Within PBEsol, monoclinic Ta₂SnO₆ in No. 12 is found to have a volume per atom of 14 Å³/atom. When Ta2SnO6 (Cc) is measured, the volume is 12.85 Å³/atom (diffraction). A sheet of CrMnSe4 in P2/m (1 layer) was studied in r²SCAN (remark: doubtful: it includes the strain energy of another functional's geometry), where its formation energy from the elements equals -0.7 eV atom⁻¹. Within HSE06, neutral antisite gallium on the cobalt sublattice (Ga_Co) in tetragonal Y₂Co₂Ga in No. 127 (30-atom cell, from the pure elements) (remark: doubtful: it includes the strain energy of another functional's geometry) is found to have a formation energy of -0.8 eV. Within r²SCANh, a lithium atom occupying a platinum lattice site (Li_Pt) in tetragonal K₃PtH₅ in No. 127 (1 in 4) is found to have a theoretical largest eigenvalue gap in the neighborhood of the Fermi level of 2.266 eV, a theoretical E_LUMO − E_HOMO of 1.528 eV, a total magnetic moment per cell of 1 Bohr magnetons and a maximum spin magnetic moment on a single atom of 0.115 Bohr magnetons. Within mBEEF, a neutral nitrogen interstitial (Nᵢ) in tetragonal Sc₄GeSe₃ in No. 139 (32-atom cell) is found to have an electronic DOS in a window of about ±0.4 eV centered on the Fermi energy of 0.364 states/eV per atom. Within LDA, the (112̄0) surface plane of trigonal CdZn₂STe₂ in No. 156 (8.5 Å film) is found to have a conduction band minimum below the vacuum level of 4.2 eV. The (101) surface plane of tetragonal Nb₅Al₃ in No. 140 (11.3 Å film) was studied in PBEsol, where its specific surface energy equals 2.3 J/m^2. Within HSE06, Sr substituting for Ba in tetragonal BaTiO3 in P4mm (25% Sr) is found to have a theoretical largest eigenvalue gap in the neighborhood of the Fermi level of 3.380 eV and a theoretical E_LUMO − E_HOMO of 3.380 eV. In experiments on undoped BaTiO3 (P4mm), the band gap is 3.1 eV (single crystal). Within r²SCAN, the (100) surface of TaW5 in C2/m (4.8 Å film) is found to have a specific surface energy of 4.6 J/m^2. Within PBEsol, a lead atom occupying a germanium lattice site (Pb_Ge) (next to 2 Ge, 4 Hf and 3 Zr) in orthorhombic HfZrGe₂ in No. 26 (1 in 16) is found to have an electronic DOS in a window of about ±0.4 eV centered on the Fermi energy of 0.309 states/eV per atom. A vanadium atom occupying a tantalum lattice site in β-Li₃TaO₄ (1 in 4) was studied in HSE03, where its theoretical largest eigenvalue gap in the neighborhood of the Fermi level equals 4.076 eV and its theoretical E_LUMO − E_HOMO equals 4.076 eV. In experiments on undoped Li3TaO4 (C2/c), the smallest direct gap is 4.85 eV (diffuse reflectance). Within r²SCAN+SOC, the (110) surface of La5SiTe4 in I4/m (14.2 Å film) (remark: doubtful: it includes the strain energy of another functional's geometry) is found to have a specific surface energy of 0.6 J/m^2. Within PET-OMat-S (machine-learned potential), neutral antisite gallium on the cobalt sublattice (Ga_Co) in rhombohedral Co₃GaAl₃ in No. 166 (28-atom cell, from the pure elements) is found to have a formation energy of 2.2 eV. Within HISS+SOC, the (100) surface plane of tetragonal BaAgBi in No. 129 (10.0 Å film) (remark: doubtful: the gap is so narrow that the bands may be crossed or inverted) is found to have a theoretical minimum vertical band gap of 0.101 eV. tetragonal Zr₅TiPd₁₀ in No. 107 was studied in PET-OMat-S (machine-learned potential) (remark: doubtful: the cell and its end members may not have kept one structure), where its mixing enthalpy with respect to P4/mmm Ti₃Pd₅ and P4/mmm Zr₃Pd₅ equals 5.101 meV atom⁻¹. Within HSE06, a neutral Cu-on-Ag antisite (site 2 of 4) in Ag7Cu2 in C2/m (36-atom cell, Cu-rich) (remark: doubtful: it includes the strain energy of another functional's geometry) is found to have a formation energy of 0.2 eV. The (110) surface of TiMnRuSn in F-43m (6.5 Å film) was studied in PBEsol, where its electronic DOS in a window of about ±0.2 eV centered on the Fermi energy equals 0.828 states/eV per atom, its spin polarization around the Fermi energy equals -48.04 % and its maximum spin magnetic moment on a single atom equals 3.355 Bohr magnetons. Within HSE06, a neutral Mn vacancy in CuMnSeTe in Cm (32-atom cell, from the pure elements) (remark: doubtful: it includes the strain energy of another functional's geometry) is found to have a formation energy of 2.9 eV. Within LDA, a neutral H interstitial in La2AlGe2 in P4/mbm (30-atom cell) is found to have an electronic DOS in a window of about ±0.4 eV centered on the Fermi energy of 0.454 states/eV per atom. Within HSE06, a (11-20) film of CaLa2Ir (about 8 Å thick (on the ordered crystal's own axes), with Sr for the outermost Ca) is found to have a theoretical energy band gap of 0.0 eV. Within r²SCAN+rVV10, the (100) surface of V3Ru4Ni in I4/mmm (6.3 Å film) is found to have an electronic DOS in a window of about ±0.2 eV centered on the Fermi energy of 1.088 states/eV per atom. Within optPBE-vdW, tetragonal Sr₅AgZn₄ in No. 123 (remark: doubtful: it includes the strain energy of another functional's geometry) is found to have a formation energy from the elements of -0.3 eV atom⁻¹. orthorhombic SnCd₃TeSe₃ in No. 42 was studied in BEEF-vdW, where its volume per atom equals 27 Å³/atom. Within BEEF-vdW, an antimony atom occupying a selenium lattice site (Sb_Se) in trigonal TiPt₂S₅Se in No. 156 (1 in 4) (remark: doubtful: it relaxed to a cell whose proportions differ from the given one's by over 8%) is found to have a theoretical E_LUMO − E_HOMO of 0.000 eV.